We ran EAM (force field) on TiAl in P-6m2 (-2% biaxial strain in the (0001) plane) and found that its volume is 17 Å³/atom.

We ran DFT (PBE) on TiMoN<sub>2</sub> in P3m1 and found that its volume is 12 Å³/atom.

When Ti<sub>2</sub>CN in P4/mmm (pressurized to 2 GPa) is calculated with SevenNet-0 (machine-learned potential), the volume is 10 Å³/atom.

Experimentally, unstrained SiO2 (P3221) has a volume of 12.56 Å³/atom (298 K, diffraction). We ran non-SCC DFTB (tight binding) on SiO<sub>2</sub> (silicon(IV) oxide) in I4<sub>1</sub>/amd (uniaxially strained by -1.6% along [100]) and found that its volume is 8 Å³/atom.

When Pb2CGe in P3m1 is calculated with DFT (PBEsol), the volume is 25 Å³/atom.

Measurements on unstrained Sn2F3I (Cmcm) find a volume of 22.97 Å³/atom (diffraction). When Sn2F3I in Cmcm (-0.5% uniaxial strain along [100]) is calculated with PET-MAD-S 1.6 (machine-learned potential), the volume is 23 Å³/atom.

When Mg<sub>3</sub>Zn<sub>2</sub>O<sub>5</sub> in R-3m (uniaxially strained by -2% along [1-100]) is calculated with DFT (PBEsol), the volume is 9 Å³/atom.

When In<sub>2</sub>Ga<sub>2</sub>AlN<sub>5</sub> in R3m (uniaxially strained by +2% along [11-20]) is calculated with DFT-LDA, the volume is 10 Å³/atom.

We ran WC on ZrCoBi in F-43m and found that its volume is 19 Å³/atom.

When Hf4WC5 in R-3m is calculated with MACE-MPA-0 (machine-learned potential), the volume is 12 Å³/atom.

When WMo<sub>3</sub> in C2/m (-0.5% equibiaxial strain in (010)) is calculated with r2SCAN meta-GGA, the volume is 16 Å³/atom.

Experimentally, unstrained ZnGeN2 (Pna21) has a volume of 11.40 Å³/atom (diffraction). When orthorhombic zinc germanium dinitride (-1% equibiaxial strain in (100)) is calculated with PET-OMat-S (machine-learned potential), the volume is 12 Å³/atom.

We ran SevenNet-l3i5 (machine-learned potential) on Cu<sub>3</sub>Al in P4/mmm and found that its volume is 12 Å³/atom.

We ran DFT (PBE) on TiSi in Fm-3m and found that its volume is 17 Å³/atom.

When Hf<sub>2</sub>SSe<sub>2</sub>Te in P3m1 is calculated with rev-vdW-DF2, the volume is 25 Å³/atom.

When TaNbO5 in Pmn21 is calculated with DFT (PBEsol), the volume is 14 Å³/atom.

We ran DFT-LDA on NiCuAl<sub>6</sub> in P-6m2 (pressurized to 12 GPa) and found that its volume is 13 Å³/atom.

In the lab, IrSi (Pnma) at ambient pressure shows a volume of 13.99 Å³/atom (diffraction). When MnP-type IrSi in Pnma (at 5 GPa) is calculated with MACE-MPA-0 (machine-learned potential), the volume is 14 Å³/atom.

We ran DFT (PBEsol) on ZrRuN<sub>2</sub> in R-3m (uniaxially strained by +1.5% along [11-20]) and found that its volume is 10 Å³/atom.

Experimentally, Pt (Fm-3m) has a volume of 15.09 Å³/atom (diffraction). When face-centered cubic platinum is calculated with revTPSS, the volume is 15 Å³/atom.

When Heusler TiRu<sub>2</sub>Al is calculated with MACE-MPA-0 (machine-learned potential), the volume is 14 Å³/atom.

We ran MACE-MPA-0 (machine-learned potential) on ScNbNi2 in Pm (-1.5% uniaxial strain along [001]) and found that its volume is 15 Å³/atom.

We ran r2SCAN meta-GGA on L12 LuAl3 in Pm-3m (-1% biaxial strain in the (001) plane) and found that its volume is 18 Å³/atom.

We ran PET-OMat-S+D3(BJ) (machine-learned potential) on Y<sub>3</sub>Sc<sub>2</sub>InN<sub>6</sub> in P2/m (uniaxially strained by -1.5% along [100]) and found that its volume is 13 Å³/atom.

We ran optB88-vdW on Tl<sub>2</sub>BrCl in P4/mmm and found that its volume is 30 Å³/atom.

In experiments on Cu (Fm-3m), the volume is 11.81 Å³/atom (diffraction). We ran MACE-MPA-0 (machine-learned potential) on hcp Cu in P63/mmc and found that its volume is 12 Å³/atom.

When Zr<sub>2</sub>CoNiSi<sub>4</sub> in Pm (-0.75% equibiaxial strain in (001)) is calculated with CHGNet 0.3.0 (machine-learned potential), the volume is 15 Å³/atom.

When CdTaSbO<sub>6</sub> in F-43m is calculated with DFT (PBEsol), the volume is 13 Å³/atom.

When MgTe (P63mc) is measured, the volume is 32.42 Å³/atom (diffraction). We ran DFT-LDA on wurtzite magnesium telluride and found that its volume is 32 Å³/atom.

We ran WC on SnSi5 in I-4m2 and found that its volume is 22 Å³/atom.

We ran DFT (PBEsol) on B20 cobalt monosilicide in P2<sub>1</sub>3 and found that its volume is 11 Å³/atom.

Measurements on BaCuBi (P63/mmc) at ambient pressure find a volume of 30.43 Å³/atom (diffraction). When BaCuBi in P6<sub>3</sub>/mmc (pressurized to 1 GPa) is calculated with r2SCAN meta-GGA, the volume is 30 Å³/atom.